DFT-PBE predicts that KLa3Sb2 [P4/nmm] has a magnetic moment per atom of 0.00 μB per atom.
DFT-r2SCAN predicts that the (10-11) surface of hP16-WB3 [P63/mmc] has an E_surf of 3.01 J/m^2.
HSE06+D3 gives ZrClF [R-3m, no. 166] a mean atomic volume of 16.5 Å^3/atom.
r2SCAN+rVV10 gives ThZrAs (thorium zirconium arsenide) [I4/mmm, no. 139] an E_form of -1.03 eV per atom.
r2SCAN+rVV10 predicts that scheelite-type silver periodate has a mean atomic volume of 13.8 Å^3/atom. As measured, it has a volume of 14.51 Å³/atom (diffraction).
r2SCAN predicts that the TiN-gated HfO2/SiO2 stack (t_HfO2 = 2.75 nm, t_SiO2 = 0.4 nm, La ×1 and Sc ×1 in cap plane, VO ×3 in O plane, vacancy ×4 in contact plane) has a threshold gate voltage of 0.566 V, a log₁₀(J_gate) of -8.11 A/cm², a channel sheet carrier density of 2.06 10¹²/cm² and an effective metal work function of 4.77 eV.
DFT-HSE06 predicts that Ca3H2F4 [P-3m1] has a computed direct gap Eg^dir of 6.48 eV.
DFT-r2SCAN predicts that Mg2Rh2PdSn4 intermetallic [P3m1, no. 156] has an E_form of -0.47 eV per atom.
DD-r2SCANH with spin-orbit coupling gives Ba2As2O7 [Pnma] a minimum direct energy gap less the fundamental gap with the dielectric-dependent hybrid DD-r²SCANH of 0.00 eV.
DFT-r2SCAN gives Sc2Co intermetallic [I4/mcm, no. 140] a mass per unit volume of 4.40 g/cm^3 and a DOS at EF of 1.04 per eV per atom.
DFT-r2SCAN gives ThUGa3Al3 intermetallic [P-6m2, no. 187] a mass per unit volume of 7.79 g/cm^3, a signed distance to the hull of all other phases (positive above) of 27 meV/atom, a cohesive energy per atom of 4.25 eV per atom and a DOS at EF of 0.35 per eV per atom.
DFT-PBE gives MoC on 2.2 nm HfO2 and 1 nm SiO2, cap plane with 2 Y, contact plane with 4 Ti a work of separation W_sep of 5.82 J/m^2.